Calculated properties

Formula & Space group & Case & Functional & Remark & Result & expt. \\
\hline
AgAuI$_{4}$ & C2/m & - & SOGGA11 & doubtful: it includes the strain energy of another functional's geometry & E$_{f}$ 0.1 eV atom⁻¹ & - \\
MgZn4SSe4 & I-4m2 & on the lattice of CdZn4SSe4 & DFT-PBEsol & - & hole eff. mass (directional harmonic avg.) 0.307 mₑ; G$_{Hill}$ 25.48 GPa; E$_{VRH}$ 66.85 GPa; C11 101.8 GPa; C12 27.02 GPa & - \\
RhCo$_{3}$Ni$_{2}$Ga$_{6}$ & I4/mmm & (110) in-plane biaxial strain of +3%, no out-of-plane cell relaxation & DFT-r2SCAN & - & magnetization M 0.3 μ_B/atom & - \\
Au$_{2}$InSn & R$\bar{3}$m & - & DFT-PBEsol & - & mass density 11.73 g cm⁻³; nearest-neighbor distance averaged over all atoms 2.821 Å; a-axis length 4.166 Å; c-axis lattice parameter 17.73 Å; minimum Au–neighbor distance d$_{min}$ 2.819 Å & - \\
AgAlTiS$_{4}$ & C2 & - & rSCAN & - & calculated band gap 1.3 eV & - \\
MnFe2PtPd2 & C2/m & - & PET-OMat-S (machine-learned potential) & - & lowest optical phonon frequency at Γ (imaginary shown as negative) 88.97 cm⁻¹ & - \\
SnPt2Se6 & C2/m & -1% uniaxial strain along [010] & rev-vdW-DF2 & - & hole eff. mass (directional harmonic avg.) 0.362 mₑ; total energy per atom referenced to zero strain 0.842 meV/atom; σ$_{uniaxial}$ (tensile > 0) -1.131 GPa & - \\
Sn$_{3}$Pb$_{3}$STe$_{5}$ & Cm & - & DFT-PBEsol & - & ⟨d$_{NN}$⟩ (Pb site, 6-fold coordination) 3.163 Å & - \\
Mg3ZnIn2P2N8 & P1 & on the lattice of Mg3ZnGa2P2N8 & AM05 & - & hole eff. mass (directional harmonic avg.) 1.227 mₑ & - \\
α-titanium & - & - & DFT-r2SCAN & - & mean density of states in a window of roughly ±0.2 eV centred on E$_{F}$ 0.938 states/eV per atom; mean Fermi velocity ⟨v$_{F}$⟩ 2.971 10⁵ m/s & - \\
Na$_{2}$BrI & P4/mmm & P2/m chemical order, 67% hetero-pairs & DFT-PBEsol & - & volume per atom 30 Å³/atom & - \\
La$_{3}$Zn$_{2}$Ga$_{2}$ & C2/m & - & DFT-r2SCAN & - & mean density of states in a window of roughly ±0.2 eV centred on E$_{F}$ 0.628 states/eV per atom & - \\
Pb$_{2}$ZnOsO$_{6}$ & I4/m & - & WC & doubtful: it includes the strain energy of another functional's geometry & E$_{f}$ -1.3 eV atom⁻¹ & - \\
Fe$_{3}$Co$_{2}$ & P$\bar{3}$m1 & (0001) plane strained biaxially by -4.5% & MEAM (force field) & - & total energy per atom referenced to zero strain 67.21 meV/atom; average of the two in-plane principal stresses (tension taken as positive) -19.47 GPa & - \\
Fe$_{5}$Co$_{2}$Pt & I$\bar{4}$m2 & - & DFT-PBEsol & doubtful: the cells may differ in a second way, such as a distortion that only some of them made, so their differences needn't come from the stated change & mass density 10.55 g cm⁻³; ⟨d$_{NN}$⟩ (Pt site, 12-fold coordination) 2.626 Å & - \\
Na$_{2}$H$_{4}$InO$_{4}$Cl & P4/nmm & - & DFT-HSE06 & - & calculated E$_{g}$^dir 5.197 eV & - \\
cubic potassium hexabromoiridate & - & - & DFT-PBEsol & without LO-TO splitting & highest-frequency Γ mode without LO–TO splitting 234 cm⁻¹ & highest zone-centre phonon 233 cm⁻¹ (295 K, infrared spectroscopy) \\
LaCuGe & P$\bar{6}$m2 & (0001) plane strained biaxially by +1.5% & DFT-HSE06 & - & calculated band gap 0.0 eV & - \\
Dy$_{2}$RePt$_{3}$Si$_{4}$ & P$\bar{4}$m2 & - & HSE12 & - & magnetization M 1.0 μ_B/atom & - \\
CdHfF6 & R-3 & - & vdW-DF-cx & doubtful: it includes the strain energy of another functional's geometry & E$_{f}$ -3.3 eV atom⁻¹ & - \\
CuIn$_{2}$AlO$_{5}$ & P3m1 & - & r2SCAN+rVV10 & - & mass density 6.249 g cm⁻³; nearest-neighbor distance averaged over all atoms 2.043 Å; a-axis length 3.186 Å; c-axis lattice parameter 12.10 Å; ⟨d$_{NN}$⟩ (In site, 3-fold coordination) 2.037 Å & - \\
Cd$_{3}$Zn$_{3}$SeTe$_{5}$ & P2/m & at 4.5 gigapascals & CHGNet 0.3.0 (machine-learned potential) & - & volume per atom 24 Å³/atom & - \\
hexagonal caesium nickel fluoride & P6$_{3}$/mmc & spin polarization neglected & DFT-PBEsol & - & volume per atom 17 Å³/atom & CsNiF3 (P63/mmc): volume 17.60 Å³/atom (diffraction) \\
Mg$_{2}$Cd$_{3}$ZnSe$_{6}$ & P2/m & - & DFT-r2SCAN & - & volume per atom 22 Å³/atom & - \\
NbNi2Si3 & R3m & - & PET-OMat-S (machine-learned potential) & - & B$_{0}$ 157 GPa & - \\
MgLa3Ru & Pm-3m & - & DFT-PBEsol & - & E$_{f}$ -0.1 eV atom⁻¹ & - \\
Ta$_{3}$Nb$_{2}$VAs$_{3}$P$_{3}$ & C2 & under uniaxial strain of +1.5% in the [001] direction & DFT-r2SCAN & - & volume per atom 16 Å³/atom & - \\
CrAu$_{4}$ & I4/m & 120-degree spiral spin configuration & DFT-PBEsol & - & mean density of states in a window of roughly ±0.4 eV centred on E$_{F}$ 0.481 states/eV per atom; max. atomic spin moment m$_{s}$ 3.444 μ_B; energy relative to the ferromagnetically initialized state -32.53 meV per Cr atom & CrAu4 (Au4X structure, I4/m): ordered moment 3.2 μB (for Cr, literature magnetic measurement) \\
WMoRuNi & Pmm2 & under uniaxial strain of +0.8% in the [010] direction & DFT-r2SCAN & - & a-axis length 2.747 Å; unit cell dimension b 4.357 Å; c-axis lattice parameter 4.674 Å; mass density 13.05 g cm⁻³; nearest-neighbor distance averaged over all atoms 2.653 Å; minimum first-shell coordination distance d$_{min}$ of W 2.685 Å & - \\
Pb$_{2}$SiC & R3m & at 1 gigapascals & DFT-r2SCAN & - & volume per atom 21 Å³/atom & - \\
IrPt2AgAl4 & Pmmm & - & DFT-r2SCAN & - & mean density of states in a window of roughly ±0.2 eV centred on E$_{F}$ 0.351 states/eV per atom & - \\
In$_{2}$AlP$_{2}$As & P3m1 & - & PET-OMAD-S (machine-learned potential) & - & C44 26.33 GPa; isotropic Poisson ratio (VRH) 0.298; Vickers hardness (empirical model) 4.600 GPa; polycrystalline longitudinal sound velocity 4.888 km/s; S-wave velocity of the polycrystalline material 2.620 km/s; elastic-constant Debye temperature T$_{D}$ 299.8 K & - \\